When the aluminum Σ = 11 (113) CSL boundary containing phosphorus and scandium is calculated with PBE, the GB energy is -0.078 J m⁻², the separation work is 1.43 J m⁻², the segregation energy of the least favorably bound solute is -0.425 eV and the GB excess volume is 1.17 Å.
When SrOsO5 (P21/c) is calculated with r2SCAN+rVV10, the net spin moment is 0.00 Bohr magnetons per atom.
We ran r²SCAN on rhombohedral Ca2PBr (R-3m, No. 166) and found that its net spin moment is 0.00 Bohr magnetons per atom.
We ran HSE06 on orthorhombic actinium zirconium selenide (Ac2ZrSe5) (Pnma, No. 62) and found that its calculated band gap is 1.71 eV.
When tetragonal Th2SbO2 (112) (I4/mmm, No. 139) is calculated with r²SCAN, the specific surface energy is 1.10 J m⁻².
When the neutral OV center in 3C-SiC with a back C atom under (−1, −1, −1)% strain is calculated with ΔSCF r2SCAN with transition dipole from the orbitals, the radiative lifetime is 25.0 ns.
We ran r²SCAN on BaFeO3 (R3m) and found that its max. atomic moment is 3.61 μB, its spontaneous magnetization is 0.27 T and its energetic preference for ferromagnetism over the lowest-lying alternative ordering is -116 meV per magnetic atom. In the lab, BaFeO3 (cubic perovskite, Pm-3m) shows a saturation moment per atom of 0.7 μB (powder, in a saturating field, magnetisation).
We ran VASP (LAK) on the GaInP2/GaAs heterostructure with a cation-first interface and −0.8% strain in GaAs (remark: positive if it keeps its carrier in the second material) and found that its offset between the valence band maxima is 0.422 eV and its CB offset is 0.0951 eV.
We ran our DFT code (r2SCAN) on the Al3InP2As2/SiGe6Sn heterostructure with a cation-first interface and −1.6% strain in SiGe6Sn (remark: positive if it keeps its carrier in the second material) and found that its offset between the valence band maxima is 1.43 eV.
When orthorhombic lanthanum gold germanide (La3Au4Ge4) (Immm, No. 71) is calculated with r²SCAN, the formation energy from the elements is -0.79 eV atom⁻¹.
When rock-salt ZnS is calculated with r²SCAN, the calculated lowest direct bandgap is 2.78 eV. Experiment gives ZnS (β, F-43m) a band gap of 3.6 eV (0 K).
When monoclinic BiZnO2Cl (P21/m, No. 11) is calculated with HSE06, the calculated band gap is 4.62 eV.
We ran our DFT code (PBE) on Zr on nitride planes Al·Al·Al·Al·Al·Al·Ga on GaN at −1.1% strain, In in channel plane 2 (remark: planes in order from the GaN) and found that its 2DEG sheet density is 10.9 10¹²/cm², its average barrier height is 1.88 eV, its minimum rumpling of a nitride plane is 0.60 Å, its 2DEG depth is 3.85 Å and its subband splitting energy is 0.897 eV.
We ran our DFT code (PBEsol) on SiC: 4H-SiC with 2 C and 1 O added, and 1 Si removed, in charge state −1, structure cd7d46 and found that its energy change from the start is -12.94 eV.
When monoclinic Cu3TaTeSe2S (Cm, No. 8) is calculated with HSE06, the calculated band gap is 2.15 eV.
We ran HSE06 on orthorhombic CsLaSiS4 (Pnma, No. 62) and found that its calculated lowest direct bandgap is 3.83 eV.